Simulation summary

r²SCAN gives Ti2Ta3Nb3 in Immm a volume per atom of 17.8 Å³ per atom. PBE0@PBE predicts that Cd3SSe2 in P3m1 (+1.2% uniaxial strain along [0001]) has a calculated bandgap energy of 2.13 eV. PBEsol+U+SOC predicts that C10H24Cu2N4O8 in P-1 (at 0.5 GPa) (remark: not the ground state) has a total magnetic moment per atom of 0.04 μB/atom. HSE12s gives cubic CaRuO3 in Pm-3m a calculated bandgap energy of 0.00 eV. In the lab, CaRuO3 (Pnma) shows a band gap of 0 eV (a metal, no gap). GGA-PBEsol gives γ-TiAl a D(E) averaged from about 0.2 eV below to about 0.2 eV above E_F of 0.928 states/eV per atom and a ⟨v_F⟩ of 3.607 10⁵ m/s. GGA-PBEsol predicts that Pt8Sn in I4/mmm (-0.8% biaxial strain in the (110) plane) has a D(E) averaged from about 0.2 eV below to about 0.2 eV above E_F of 0.986 states/eV per atom, an E(ε) − E(0) of 1.634 meV/atom and a direction-averaged in-plane stress σ_ip (positive for tension) of -1.980 GPa. HSE gives HfNbSi4C6 in Cm a D(E) averaged from about 0.4 eV below to about 0.4 eV above E_F of 0.248 states/eV per atom. rSCAN gives WAs2 in Cmc21 (-0.5% uniaxial strain along [001]) a D(E) averaged from about 0.2 eV below to about 0.2 eV above E_F of 0.181 states/eV per atom. rVV10 gives PtNi3S6 in R3 a volume per atom of 16.2 Å³ per atom. GGA-PBEsol predicts that FeCuSi in Cmcm (at 16 GPa) has a D(E) averaged from about 0.4 eV below to about 0.4 eV above E_F of 0.522 states/eV per atom and a highest spin magnetic moment among all atomic sites of 1.234 μB. PET-OMAD-S (machine-learned potential) predicts that AuCu2GaS4 in Ama2 has a bulk elastic modulus of 86 GPa. DFT-LDA predicts that Ni5LiP in P4/mmm (+1.5% uniaxial strain along [110]) has a D(E) averaged from about 0.2 eV below to about 0.2 eV above E_F of 1.155 states/eV per atom and a highest spin magnetic moment among all atomic sites of 0.000 μB.